We ran DFT-LDA on Ti3VO8 (Cm) (-2% biaxial strain in the (001) plane) and found that its largest spin moment on one atom is 0.941 μB.
When monoclinic nickel silver fluoride (Ni2Ag2F7) (C2/m) is calculated with PBE+U, the largest spin moment on one atom is 1.840 μB.
When BaMn2Ge2O7 (Cmcm) is calculated with r²SCAN, the largest spin moment on one atom is 4.480 μB.
When monoclinic Mn2OS (P21/m) is calculated with GGA-PBE, the largest spin moment on one atom is 4.117 μB.
We ran GGA-PBE on hexagonal magnesium nickel boride (MgNi3B2) (P6422) and found that its largest spin moment on one atom is 0.000 μB.
We ran rev-vdW-DF2 on hexagonal molybdenum vanadium selenide (MoVSe4) (P-6m2) ((0001) biaxial strain, ε = -2.25%) and found that its largest spin moment on one atom is 0.672 μB, its energy relative to the unstrained cell is 13.32 meV/atom and its mean in-plane stress, positive in tension is -4.710 GPa.
We ran PBE+U on tetragonal strontium europium bismuth antimonide (SrEu2BiSb4) (I4/mcm) and found that its largest spin moment on one atom is 6.750 μB.
When rhombohedral CaMnF2I2 (R-3m) is calculated with RPBE, the largest spin moment on one atom is 4.361 μB.
When Tl5CrO4 (Pmmn) is calculated with r²SCAN, the largest spin moment on one atom is 1.850 μB.
We ran GGA-PBE on orthorhombic TaVNi intermetallic (Amm2) and found that its largest spin moment on one atom is 0.000 μB.
We ran r²SCAN on tetragonal KMn4O5F (P-4m2) and found that its largest spin moment on one atom is 3.980 μB.
We ran GGA-PBEsol on Li2CoNiO4 (I-4m2) (remark: doubtful) and found that its largest spin moment on one atom is 0.678 μB.
We ran PBE+U on orthorhombic KCrOF3 (Pbam) and found that its largest spin moment on one atom is 2.170 μB.
We ran GGA-PBEsol on orthorhombic CoZnSiO4 (Imma) ((100) biaxial strain, ε = -1%) and found that its largest spin moment on one atom is 2.480 μB, its energy relative to the unstrained cell is 2.456 meV/atom and its mean in-plane stress, positive in tension is -3.782 GPa.
When Fe2HfTiO6 (R3) (at 1.5 GPa) is calculated with DFT-LDA, the largest spin moment on one atom is 0.000 μB.
We ran revPBE on hexagonal gadolinium chloride (GdCl3) (P63/m) (ε_[0001] = +2%, uniaxial) and found that its largest spin moment on one atom is 7.050 μB.
We ran r²SCAN on Ba4Ni6SO16 (Fmm2) and found that its largest spin moment on one atom is 1.810 μB.
When monoclinic calcium iron tungsten oxide (Ca3Fe2W2O12) (Pm) is calculated with r²SCAN, the largest spin moment on one atom is 4.140 μB.
We ran r²SCAN on NaCdFe2F9 (C2/c) and found that its largest spin moment on one atom is 4.270 μB.
We ran LAK on FeCo2Si (Fm-3m) and found that its largest spin moment on one atom is 3.116 μB. In the lab, it shows an ordered moment of 2.6 μB (L2_1 full Heusler, for Fe, 300 K, XMCD at L2).
When orthorhombic tungsten titanium oxide (WTi3O8) (C222) ((010) biaxial strain, ε = -3%) is calculated with PW91, the largest spin moment on one atom is 0.508 μB.
We ran GGA-PBE on monoclinic ordered MnS0.5Te0.5 (P21/m) (ε_[001] = -1.6%, uniaxial) and found that its largest spin moment on one atom is 4.051 μB, its energy relative to the unstrained cell is 1.450 meV/atom and its uniaxial stress, positive in tension is -1.342 GPa.
When AgCrTe2 (R3m) (+3% biaxial strain in the (0001) plane) is calculated with revPBE+U, the largest spin moment on one atom is 3.700 μB.
We ran GGA-PBE on rhombohedral manganese sulfide (MnS) (R-3m) ((0001) plane strained biaxially by +1.6%, remaining dimensions unchanged) and found that its largest spin moment on one atom is 4.125 μB. In the lab, unstrained MnS (α, Fm-3m) shows an ordered moment of 5 μB (for Mn, low temperature, neutron diffraction).
We ran LAK on monoclinic Mn3SSe2 (C2/m) ((010) plane strained biaxially by +4.5%, remaining dimensions unchanged) and found that its largest spin moment on one atom is 4.373 μB.
We ran GGA-PBE on monoclinic cadmium manganese sulfide (CdMnS2) (Cm) (ε_[100] = +1.2%, uniaxial) and found that its largest spin moment on one atom is 4.192 μB, its energy relative to the unstrained cell is 0.486 meV/atom and its uniaxial stress, positive in tension is 0.591 GPa.
We ran GGA-PBEsol on rhombohedral CoMn intermetallic (R-3m) (under +3.6% shear between [11-20] and [0001]) (remark: doubtful) and found that its largest spin moment on one atom is 0.000 μB, its energy relative to the unstrained cell is 6.014 meV/atom and its shear stress is 5.299 GPa.
When a two-dimensional crystal of VSeTe (biaxial strain ε_∥ = +0.5%) is calculated with AM05, the largest spin moment on one atom is 1.216 μB.
When hexagonal barium manganese fluoride (Ba4Mn3F14) (P-62m) is calculated with r²SCAN, the largest spin moment on one atom is 4.610 μB.
When orthorhombic Tl2NiSi2O6 (Fdd2) is calculated with r²SCAN, the largest spin moment on one atom is 1.690 μB.
When Li4RuCoO6 (C2) is calculated with r²SCAN, the largest spin moment on one atom is 2.000 μB.
We ran GGA-PBEsol on tetragonal silver scandium vanadium oxide (AgScV2O6) (P4/mmm) (remark: doubtful) and found that its largest spin moment on one atom is 0.732 μB.